Calculated properties

HSE06@PBE predicts that ordered Cd0.5Zn0.5S0.5Se0.5 [P3m1, no. 156] ((0001) biaxial strain ε∥ = -1.5%, ordered-cell indexing) has a theoretical widest gap near the Fermi level of 1.667 eV and a theoretical gap between filled and empty levels of 1.667 eV. When Cd0.5Zn0.5S0.5Se0.5 (wurtzite, P63mc) is measured, the band gap is 2.45 eV (film, 300 K, optical transmission).
r2SCAN predicts that S(Cl) in matlockite (PbFCl) [P4/nmm, no. 129] (1 out of 8) has a lattice constant a of 4.108 Å, a lattice constant c of 7.270 Å, a mean distance from the doped site to its 13 nearest neighbours of 3.305 Å and a change in volume per atom of 0.377 %.